DFT results

Q: What does PET-OMAD-S (machine-learned potential) give for Sn<sub>2</sub>Cd<sub>2</sub>HgTe<sub>5</sub> in #44?
A: The incompressibility is 50 GPa.

Q: What does PET-OMat-S (machine-learned potential) give for CuAg3Br4 in P-43m?
A: The incompressibility is 32 GPa.

Task: estimate the GGA-PBEsol result for Mg<sub>4</sub>SrBa<sub>3</sub> in #229.
Answer: incompressibility 19 GPa

Task: estimate the PET-MAD-S 1.6 (machine-learned potential) result for AuBa<sub>2</sub>N in #166.
Answer: incompressibility 38 GPa

Task: estimate the GGA-PBEsol result for Ga<sub>2</sub>B<sub>2</sub>P<sub>3</sub>Sb in #160.
Answer: incompressibility 100 GPa

Task: estimate the GGA-PBEsol result for In<sub>2</sub>Ni<sub>3</sub>Sb in #191.
Answer: incompressibility 123 GPa

Q: What does HSEsol give for SnInSb in #156?
A: The incompressibility is 44 GPa.

Task: estimate the PET-OMAD-S (machine-learned potential) result for Ga2AlP2As in Cm.
Answer: incompressibility 74 GPa

Task: estimate the GGA-PBEsol result for Al<sub>3</sub>NPAs in #156.
Answer: incompressibility 95 GPa

Task: estimate the GGA-PBEsol result for KRbFrH<sub>3</sub> in #12.
Answer: incompressibility 12 GPa

Q: What does SevenNet-0 (machine-learned potential) give for Ti3Zn2Al in P4/mmm?
A: The incompressibility is 125 GPa.

Q: What does GGA-PBEsol give for sodium oxide in #225?
A: The incompressibility is 49 GPa.
Experiment gives Na2O (Fm-3m) a bulk modulus of 55.6 GPa (synchrotron powder X-ray diffraction in a diamond anvil cell).

Task: estimate the MACE-MPA-0 (machine-learned potential) result for CoPdSi<sub>2</sub> in #4.
Answer: incompressibility 197 GPa

Q: What does rVV10 give for PoSe2 in C2/m?
A: The incompressibility is 35 GPa.

Q: What does GGA-PBEsol give for Y2O3 in R-3c?
A: The incompressibility is 147 GPa.
In the lab, Y2O3 (Ia-3) shows a bulk modulus of 143 GPa.

Q: What does HSE give for Zn<sub>2</sub>Sb<sub>2</sub>O<sub>7</sub> in #12?
A: The incompressibility is 86 GPa.

Task: estimate the PET-MAD-S 1.6+D3(BJ) (machine-learned potential) result for Al<sub>4</sub>Ga<sub>3</sub>Sb<sub>7</sub> in #119.
Answer: incompressibility 52 GPa

Task: estimate the SevenNet-l3i5 (machine-learned potential) result for AlPtCaSr in #160.
Answer: incompressibility 20 GPa

Task: estimate the GGA-PBEsol result for NiPtZr<sub>2</sub>Ge<sub>2</sub> in #160.
Answer: incompressibility 154 GPa

Q: What does r²SCAN give for NaAgS in Cmme?
A: The incompressibility is 32 GPa.

Q: What does DFT-LDA give for Al<sub>5</sub>Mn in #189?
A: The incompressibility is 126 GPa.

Q: What does PET-OMAD-S (machine-learned potential) give for RbGeP in #160?
A: The incompressibility is 35 GPa.

Task: estimate the GGA-PBEsol result for Sr<sub>4</sub>SeTe<sub>3</sub> in #65.
Answer: incompressibility 38 GPa

Q: What does GGA-PBEsol give for MgCd2ZnTe4 in I-4?
A: The incompressibility is 42 GPa.

Q: What does PET-OMat-S (machine-learned potential) give for AcNaSeTe in #160?
A: The incompressibility is 26 GPa.

Task: estimate the GGA-PBEsol result for C15 Cr<sub>2</sub>Nb.
Answer: incompressibility 248 GPa
When it is measured, the bulk modulus is 229.4 GPa (experiment quoted from Chu et al. 1995).

Q: What does PET-OMat-S (machine-learned potential) give for BiLi<sub>2</sub>Na in #160?
A: The incompressibility is 15 GPa.

Q: What does GGA-PBEsol give for V<sub>2</sub>BiLuO<sub>8</sub> in #119?
A: The incompressibility is 133 GPa.

Q: What does GGA-PBEsol give for Pd<sub>3</sub>Ca<sub>2</sub>Sb in #166?
A: The incompressibility is 97 GPa.

Q: What does PET-OMAD-S+D3(BJ) (machine-learned potential) give for Al<sub>4</sub>Ga<sub>2</sub>P<sub>3</sub>As<sub>3</sub> in #25?
A: The incompressibility is 79 GPa.

Q: What does GGA-PBEsol give for Mn<sub>2</sub>BaSb<sub>2</sub>O in #123?
A: The incompressibility is 62 GPa.

Q: What does HSE give for Pt<sub>3</sub>Cd<sub>2</sub>Si in #166?
A: The incompressibility is 171 GPa.